B₂O₃ (space group R3, no. 146) / r2SCAN meta-GGA / cell volume per atom 20.5 Å3/atom; vs observed: B2O3 (P3121): volume 9.05 Å³/atom (diffraction)
MnNi₂P (space group Cmcm, no. 63) / r²SCAN+rVV10 / mass density 7.24 g/cm3 / energy above the convex hull of competing phases 77 meV atom⁻¹ / atomisation energy per atom 4.69 eV per atom / N(EF) 0.50 per eV per atom
SrRhSi (space group P4/nmm, no. 129) / DFT (PBE) / ΔHf -0.78 eV per atom
TlAlF₄ (space group P4/mbm, no. 127) / r2SCAN meta-GGA / ΔHf -3.26 eV per atom
EuI₂ (space group P2₁/c, no. 14) / r²SCAN+U, with Eu²⁺ and U = 5 eV / r2SCAN+U energy of the lowest unoccupied 4f state 10.0 eV / position of the highest occupied 4f level (r2SCAN+U) -0.3 eV
Mn₅RhPd₂ (space group I4/mmm, no. 139) / r2SCAN meta-GGA / cell volume per atom 14.7 Å3/atom
Rb₂HgPdF₆ (space group P4/mbm, no. 127) / r2SCAN meta-GGA / ΔHf -2.15 eV per atom
alpha-AgF₂ (space group Pbca, no. 61) / r2SCAN meta-GGA / mass density 5.79 g/cm3 / energy above the convex hull of competing phases -66 meV atom⁻¹ / atomisation energy per atom 2.87 eV per atom; vs observed: density 5.942 g/cm³ (orthorhombic)
RaSiI₆ (space group C2/c, no. 15) / HSE06 hybrid DFT / calculated minimum vertical gap between the valence and conduction bands 1.60 eV
Ti₅Ga₃ (space group P6₃/mcm, no. 193) / DFT (PBE) / ΔHf -0.41 eV per atom
NaFeAlH₆ (space group F4̄3m, no. 216) / r2SCAN meta-GGA / magnetization M 0.00 Bohr magnetons per atom
ScTiBe₄ (space group P3̄m1, no. 164) / r2SCAN meta-GGA / cell volume per atom 12.0 Å3/atom
BAsO₃ (space group P2₁/c, no. 14) / DFT (PBE) / mass density 2.62 g/cm3 / atomisation energy per atom 5.47 eV per atom
Hf₂CO (space group R3̄m, no. 166) / r2SCAN meta-GGA / calculated electronic band gap 0.00 eV
Li₃CuS₄ (space group I4̄2m, no. 121) / r²SCANh / ΔHf -0.74 eV per atom
C₈H₆O₄S₂ (space group P1̄, no. 2), gap: HSE06, wavelength: 589, thickness: 500 / r²SCAN+D4 with independent particles and HSE06's gap, at long wavelengths / long-wavelength refractive index (IPA) 1.91 / IPA birefringence Δn(0) in the static limit 0.571